K2NiF4-type RuBa2O4 was studied in hybrid DFT (HSE06), where its theoretical VBM–CBM gap equals 0.00 eV. In the lab, GaLiS2 (Pna21) shows a band gap of 3.93 eV (300 K, optical absorption). GaLiS2 (I-42d, no. 122) was studied in r2SCAN0+SOC, where its theoretical VBM–CBM gap equals 5.22 eV. Experiment gives SnZnCu2Se4 (I-4) a band gap of 1.0 eV (kesterite, approximate value). kesterite SnZnCu2Se4 (I-4, no. 82) was studied in r2SCAN+D3(BJ) (remark: doubtful: the gap is so narrow that the bands may be crossed or inverted), where its theoretical VBM–CBM gap equals 0.12 eV. KCsS (R-3m, no. 166) (in the CsKSe lattice) was studied in DFT (PBEsol), where its theoretical VBM–CBM gap equals 1.92 eV. Within DFT (r2SCAN), AuKF6 (R-3, no. 148) is found to have a theoretical VBM–CBM gap of 2.79 eV. Within AM05, Ta2La4Na2S11O (P1, no. 1) is found to have a theoretical VBM–CBM gap of 1.36 eV. Within PBEsol+D3, AlB2PAs2 (Imm2, no. 44) is found to have a theoretical VBM–CBM gap of 0.57 eV. Zn2RhSc (I4/mmm, no. 139) (in the ScRhCu2 lattice) was studied in DFT (LDA), where its theoretical VBM–CBM gap equals 0.00 eV. GaTiSi (Cmcm, no. 63) (+2.4% biaxial strain parallel to (001), zero out-of-plane strain) was studied in HISS, where its theoretical VBM–CBM gap equals 0.00 eV. Ag4CdCa (F-43m, no. 216) was studied in r2SCAN-L, where its theoretical VBM–CBM gap equals 0.00 eV. Experiment gives unstrained BeTe (zinc blende, F-43m) a band gap of 2.8 eV (300 K, indirect, optical reflection). BeTe (F-43m, no. 216) ((110) in-plane biaxial strain of +2.4%) was studied in HSE12s, where its theoretical VBM–CBM gap equals 2.57 eV. PbSnBaO3 (Cc, no. 9) was studied in hybrid DFT (HSE06), where its theoretical VBM–CBM gap equals 2.21 eV.